Calculations on Rb2Li2CaZnSe4 (C222) (under +2.25% shear between [010] and [001]) with GAM yield an average high-frequency dielectric constant of 4.254 and a zero-frequency electronic refractive index (directional average) of 2.062. With r2SCAN+D3(BJ)-ATM, we obtain for MgCd3S3Se (Pm) a CBM effective mass of 0.18 mₑ. Calculations on Al3GaP2As2 (Amm2) (-0.8% uniaxial strain along [100]) with DFT-r2SCAN yield a maximum first-shell bond length around phosphorus of 2.387 Å and a ⟨ε⊥⟩ of 0.189 %. With DFT-r2SCAN, we obtain for ZrTiPd (P4/nmm) an a of 3.195 Å, a c-axis length of 10.57 Å, a crystal density of 7.557 g/cm³, an average nearest-neighbor distance of 2.786 Å, a smallest first-neighbour distance of zirconium of 2.923 Å and a maximum first-shell bond length around zirconium of 3.364 Å. Calculations on cadmium metaborate (Cccm) with r2SCAN+D3(BJ) yield a CBM effective mass of 0.51 mₑ. With DFT-PBEsol, we obtain for ZnLa2 intermetallic (P4/mmm) (remark: without LO-TO splitting) a highest-frequency Γ mode without LO–TO splitting of 124 cm-1. Calculations on Ag5In intermetallic (P-6m2) with DFT-PBEsol yield a theoretical bandgap energy of 0.0 eV. Calculations on CoPt2Pd intermetallic (P-1) with DFT-r2SCAN yield a cell volume per atom of 14 Å³/atom. With DFT-PBEsol, we obtain for the yttrium lanthanum gallium nitride Y2LaGaN (P4/mmm) a cell volume per atom of 22 Å³/atom. With DFT-PBEsol, we obtain for Zn2As3Br (C2/c) a hole eff. mass (directional harmonic avg.) of 0.513 mₑ, a shear modulus (VRH average) of 28.25 GPa, a Hill Young's modulus EH of 70.73 GPa, a Poisson's ratio from the Hill-averaged bulk and shear moduli of 0.252 and a longitudinal wave speed cL in a polycrystal of 3.945 km s⁻¹. Calculations on Rb2Li2SeTe (P4mm) (same cell size and shape as K2Li2SeTe) with DD-r2SCANH yield a theoretical Eg^dir of 4.424 eV. Calculations on monoclinic Cu2SiS3 (Cc) (under biaxial strain of +1.5% in the (001) plane) with DFT-PBEsol yield a theoretical bandgap energy of 1.1 eV. As measured, unstrained Cu2SiS3 (Cc) has a band gap of 2.56 eV (powder). Calculations on PbSbO2Br (Cmcm) with BEEF-vdW yield a cell volume per atom of 21 Å³/atom. Calculations on rutile-type zirconia with DFT-r2SCAN (remark: without LO-TO splitting) yield a highest-frequency Γ mode without LO–TO splitting of 778 cm-1. Measurements on ZrO2 (monoclinic, P21/c) find a highest zone-centre phonon of 753 cm⁻¹ (powder, Raman spectroscopy). Calculations on the copper titanium tin oxide Cu2TiSnO6 (Pmm2) with r2SCAN+D3(BJ) (remark: not the ground state; doubtful: two programs disagree under rVV10) yield a lattice parameter b of 7.469 Å. Calculations on Y2AuO2 (I4/mmm) with DFT-HSE06 yield an elastic stiffness coefficient c33 of 143.6 GPa, an elastic stiffness coefficient c44 of 18.21 GPa, a Poisson's ratio from the Hill-averaged bulk and shear moduli of 0.319, a longitudinal wave speed cL in a polycrystal of 4.279 km s⁻¹, an isotropic aggregate VS of 2.208 km s⁻¹ and an elastic-constant Debye temperature TD of 281.6 K. With DFT-PBEsol, we obtain for Sc2SbBi (P6_3/mmc) a formation enthalpy of -0.9 eV/atom. Calculations on CsBr2 (C2/m) with DFT-r2SCAN yield a cell volume per atom of 45 Å³/atom. With optB86b-vdW, we obtain for the radium nickel bromide RaNiBr6 (R-3m) a near-Fermi-level density of states (DOS, window half-width ≈ 0.2 eV) of 0.459 states/eV per atom. Calculations on AgIn (Cmcm) with HISS+SOC yield a near-Fermi-level density of states (DOS, window half-width ≈ 0.2 eV) of 0.226 states/eV per atom. Calculations on the zinc molybdenum oxide Zn3MoO6 (R3) (under biaxial strain of +2% in the (0001) plane) with DFT-PBEsol (remark: doubtful: two programs disagree under PBEsol) yield a static εr of 16. Calculations on ordered Sc0.5Al0.5N (P-4m2) (under biaxial strain of -2% in the (001) plane) with SCAN yield a cell volume per atom of 12 Å³/atom. Calculations on the platinum boride Pt3B (P6_322) with PET-OMAD-S (machine-learned potential) yield a formation enthalpy of -0.2 eV/atom. Calculations on ScSeF (C2/m) (+1.5% biaxial strain in the (001) plane) with evGW@r2SCAN yield a theoretical Eg^dir of 4.146 eV. Calculations on the strontium indium oxide Sr2InO4 (I4/mmm) with DFT-HSE06 yield a cell volume per atom of 15 Å³/atom. With BEEF-vdW, we obtain for BaZnAgGe2 (I-4m2) a formation enthalpy of -0.4 eV/atom. Calculations on the calcium nickel carbide CaNiC (P4_2/mmc) with SOGGA yield a near-Fermi-level density of states (DOS, window half-width ≈ 0.2 eV) of 0.424 states/eV per atom, a shear modulus (VRH average) of 48.39 GPa, a Hill Young's modulus EH of 125.5 GPa, an elastic stiffness coefficient c11 of 310.7 GPa, an elastic stiffness coefficient c12 of 30.72 GPa and an elastic stiffness coefficient c13 of 47.60 GPa. With DFT-r2SCAN, we obtain for TaMoW2 (P2/m) a crystal density of 16.47 g/cm³, an average nearest-neighbor distance of 2.748 Å, an a of 2.771 Å, a lattice parameter b of 4.519 Å, a c-axis length of 5.276 Å and a β angle of the conventional unit cell of 100.4 degrees. With DFT-r2SCAN, we obtain for the zirconium niobium nitride ZrNbN2 (P-6) a crystal density of 7.174 g/cm³, an average nearest-neighbor distance of 2.137 Å, an a of 5.343 Å, a c-axis length of 5.959 Å and an average distance from the Nb site to its first coordination shell of 2.160 Å. With DFT-HSE06, we obtain for the calcium magnesium telluride CaMg2Te3 (Immm) a theoretical bandgap energy of 1.6 eV. With SevenNet-l3i5 (machine-learned potential), we obtain for CrRu2Pb intermetallic (R-3m) a shear modulus (VRH average) of 42.01 GPa, a Hill Young's modulus EH of 116.8 GPa, a Γ-point frequency of the computational cell's topmost phonon branch of 174.3 cm-1, a Poisson's ratio from the Hill-averaged bulk and shear moduli of 0.391, a longitudinal wave speed cL in a polycrystal of 4.418 km s⁻¹ and an isotropic aggregate VS of 1.870 km s⁻¹. With GFN1-xTB (tight binding), we obtain for Al5NP4 (I-4) a cell volume per atom of 19 Å³/atom.